Simulation summary

Compound & Space group & Case & experiment & Functional & Remark & Result \\
\hline
MnBiSe$_2$I & C2/m & Si at the Bi position, 16.7% Si doping & - & r²SCAN0 & not the ground state; doubtful & computed largest E$_g$ near the Fermi energy 2.537 eV; computed energy gap between occupied and unoccupied states 2.537 eV \\
cadmium sulfide CdS & Cm & Hg at the Cd position (site 6 of 6), 1/18 substitution & undoped CdS (P63mc): band gap 2.5 eV (298 K) & r²SCAN+rVV10 & - & computed largest E$_g$ near the Fermi energy 1.409 eV; computed energy gap between occupied and unoccupied states 1.409 eV \\
CuAlSTe & I2$_1$2$_1$2$_1$ & Cd at the Al position, 1/8 substitution & - & DFT-LDA & - & computed largest E$_g$ near the Fermi energy 0.615 eV; computed energy gap between occupied and unoccupied states 0.000 eV \\
lead cadmium tin selenide Pb$_4$Cd$_3$SnSe$_8$ & Pm & neutral Cd vacancy (site 3 of 3), supercell size: 32 atoms & - & HSE06 hybrid DFT & - & computed largest E$_g$ near the Fermi energy 0.575 eV \\
Cs$_2$NbOCl$_5$ & I4mm & - & - & DFT-LDA & - & computed largest E$_g$ near the Fermi energy 1.943 eV; computed energy gap between occupied and unoccupied states 1.943 eV \\
K$_2$FeC$_4$O$_4$ & Fddd & Ru at the Fe position, 1/4 substitution & - & HSE06 hybrid DFT & - & computed largest E$_g$ near the Fermi energy 4.042 eV; computed energy gap between occupied and unoccupied states 4.042 eV \\
CdI2-type SiS2 & P-3m1 & - & - & HSE06+D3(BJ) & - & computed largest E$_g$ near the Fermi energy 2.227 eV; computed energy gap between occupied and unoccupied states 2.227 eV \\
Zn$_2$SiO$_4$ phase II & - & Ag at the Si position, 1/8 substitution & undoped Zn2SiO4 (willemite, R-3): band gap 5.4 eV & HSE06 hybrid DFT & - & computed largest E$_g$ near the Fermi energy 1.936 eV; computed energy gap between occupied and unoccupied states 1.892 eV; net spin magnetic moment per cell 3 Bohr magnetons; highest spin moment of any atom 0.775 Bohr magnetons \\
CoS2O6F2 & P-3 & neutral F vacancy, 33-atom cell & - & r2SCAN meta-GGA & - & computed largest E$_g$ near the Fermi energy 1.179 eV; computed energy gap between occupied and unoccupied states 0.653 eV \\
CdZn4S5 & Cm & - & CdZn4S5 (alloy, F-43m): band gap 3.25 eV (film, 190 nm, optical absorption) & GW (G₀W₀@PBEsol) & - & computed largest E$_g$ near the Fermi energy 2.594 eV; computed energy gap between occupied and unoccupied states 2.594 eV \\
Pb$_4$SSe$_2$Te & P2/m & - & - & HSE06 hybrid DFT & - & computed largest E$_g$ near the Fermi energy 0.612 eV; computed energy gap between occupied and unoccupied states 0.612 eV \\
hafnium tin platinum sulfide HfSnPtS$_6$ & P3m1 & Ti at the Sn position, 1/4 substitution & - & r²SCANh & - & computed largest E$_g$ near the Fermi energy 0.948 eV; computed energy gap between occupied and unoccupied states 0.948 eV \\
K$_2$NiPbN$_6$O$_{12}$ & Fm-3 & neutral O vacancy, supercell size: 44 atoms & - & HSE06 hybrid DFT & - & computed largest E$_g$ near the Fermi energy 2.201 eV; computed energy gap between occupied and unoccupied states 2.201 eV; net spin magnetic moment per cell 4 Bohr magnetons; highest spin moment of any atom 1.635 Bohr magnetons \\
BaCrSeO$_6$ & C2 & neutral interstitial Cu atom, supercell size: 27 atoms & - & TPSSh & doubtful & computed largest E$_g$ near the Fermi energy 1.272 eV; computed energy gap between occupied and unoccupied states 1.272 eV; net spin magnetic moment per cell 7 Bohr magnetons; highest spin moment of any atom 2.775 Bohr magnetons \\
Si2GeSn & P-3m1 & - & - & HSE06 hybrid DFT & - & computed largest E$_g$ near the Fermi energy 0.492 eV; computed energy gap between occupied and unoccupied states 0.492 eV \\
InSiTe$_3$ & P-31m & S at the Te position, 1/18 substitution & - & DD-r²SCANH & - & computed largest E$_g$ near the Fermi energy 1.089 eV; computed energy gap between occupied and unoccupied states 1.089 eV \\